Within r2SCAN meta-GGA, Mn3Al3Si2N8 (P3m1) is found to have a volume of 10.7 Å³/atom. Within r²SCAN+U, zinc tungstate (P-1) is found to have a volume of 12.8 Å³/atom. In the lab, ZnWO4 (P2/c) shows a volume of 11.03 Å³/atom (diffraction). Within HSE06 hybrid DFT, I-copper tungsten selenide is found to have a volume of 26.8 Å³/atom. Within r²SCAN+rVV10, Co2AlGe2 (P3m1) is found to have a volume of 13.0 Å³/atom.